First-principles data

Calculations on Co2NiSi6 (P-3m1) with DFT (LDA) yield a ΔH$_f$ of -0.6 eV atom⁻¹. Calculations on Ba$_2$SrZr$_3$O$_9$ (barium strontium zirconium oxide) (#123) with SevenNet-l3i5 (machine-learned potential) yield an incompressibility of 150 GPa. Calculations on a two-dimensional structure of ZrSnSe$_4$ (zirconium tin selenide) (uniaxial strain ε$_{yy}$ = +1%, y in-plane and ⊥ shortest lattice vector) with DFT-PBE yield a computed energy gap of 0.0 eV. Calculations on CaCeCuO4 (Aem2) with MACE-MPA-0 (machine-learned potential) yield a volume of 13 Å³ per atom. Calculations on Mn$_6$O (manganese oxide) (#162) (+1.5% uniaxial deformation along [0001]) with DFT-r2SCAN yield a volume of 10 Å³ per atom. Calculations on NaF (F-43m) with DFT (LDA) yield a G$_H$ of 6.01 GPa, a polycrystalline Young's modulus (Hill) of 17.20 GPa, an E − E$_{rocksalt}$ of 145.1 meV/atom and an isotropic Poisson ratio (VRH) of 0.432. Experiment gives NaF (Fm-3m) a shear modulus of 31.4 GPa and a Young's modulus of 76 GPa. Experiment gives NaF (cubic, Fm-3m) a Poisson's ratio of 0.24 (293 K, polycrystal average from single-crystal data). Calculations on SnRuSr2O6 (I4/m) (external pressure of 5 GPa) with HSEsol yield a net magnetic moment μ of 0.2 Bohr magnetons per atom. Calculations on ordered Al$_{1.5}$Ga$_{0.5}$O$_3$ (#148) (R-3 ordered phase, 29% dissimilar pairs) with DFT-PBEsol yield a volume of 9 Å³ per atom. Calculations on ordered In$_{0.25}$Ga$_{0.25}$Al$_{0.5}$P (#6) with DFT-r2SCAN yield a volume of 22 Å³ per atom. With WC+SOC, we obtain for a sheet of TaS2 (-1.2% biaxial strain in its plane) a density of states N(E) averaged over approximately E$_F$ ± 0.2 eV of 0.686 states/eV per atom. Calculations on NbP$_4$ (niobium phosphide) (#123) with DFT-r2SCAN yield a volume of 17 Å³ per atom. With DFT-r2SCAN, we obtain for K$_2$NiV$_2$O$_7$ (potassium nickel vanadium oxide) (#3) a net magnetic moment μ of 0.2 Bohr magnetons per atom. Calculations on a two-dimensional structure of Zr$_2$S$_2$SeTe with DFT-PBE yield a computed energy gap of 0.2 eV. With DFT-PBE, we obtain for Ti$_2$IrNiSi$_2$ (titanium iridium nickel silicide) (#11) a mass density of 7.979 g/cm^3, a mean distance to the closest neighbouring atom of 2.433 angstrom, an a-axis length of 6.231 angstrom, a b of 3.757 angstrom, a unit-cell parameter c of 7.162 angstrom and a β angle of the conventional unit cell of 90.40 degrees. With PW91, we obtain for CdCrSSe (#160) (remark: doubtful: it includes the strain energy of another functional's geometry) a ΔH$_f$ of -0.4 eV atom⁻¹. With PET-OMAD-S (machine-learned potential), we obtain for wurtzite InN (P63mc) (-0.75% biaxial strain in the (0001) plane) (remark: without LO-TO splitting) a maximum zone-center phonon frequency (no LO-TO splitting) of 563 cm⁻¹. In the lab, InN (F-43m) shows a highest zone-centre phonon of 457 cm⁻¹ (film, Raman scattering). With DFT-r2SCAN, we obtain for ordered GaAs$_{0.5}$Sb$_{0.5}$ (#160) (+4.5% [0001] uniaxial strain, lateral dimensions fixed) a mean distance to the closest neighbouring atom of 2.568 angstrom, a minimum distance from Sb to its nearest neighbors of 2.623 angstrom and a distance from Sb to its farthest first-shell neighbor of 2.750 angstrom. With DFT-PBEsol, we obtain for hcp lutetium (remark: without LO-TO splitting) a maximum zone-center phonon frequency (no LO-TO splitting) of 127 cm⁻¹. Calculations on ordered Hf$_{0.4}$Ti$_{0.6}$N (#139) (+1.2% uniaxial deformation along [001]) with DFT-PBE yield an avg. transverse strain ε$_T$ of -0.204 %. With DFT (LDA), we obtain for CrCo$_3$Tl$_2$Se$_4$ (chromium cobalt thallium selenide) (#115) ([110]–[001] shear strain: +3.6%) (remark: doubtful) a net magnetic moment μ of 0.4 Bohr magnetons per atom. With DFT-PBEsol, we obtain for CoAsO$_3$ (#161) (+1% biaxial strain parallel to (0001)) a volume of 10 Å³ per atom. Calculations on Ti$_2$VCu$_3$ intermetallic (#156) (under an applied pressure of 6 GPa) with DFT (LDA) yield a relative change in volume ΔV/V$_0$ of -3.524 %. Calculations on PdVSi$_2$ (palladium vanadium silicide) (#26) with DFT-PBEsol (remark: doubtful: it includes the strain energy of another functional's geometry) yield a ΔH$_f$ of -0.4 eV atom⁻¹. With TPSS, we obtain for Ni$_3$Cu$_3$Sn$_2$ intermetallic (#25) (remark: doubtful: it includes the strain energy of another functional's geometry) a ΔH$_f$ of -0.1 eV atom⁻¹.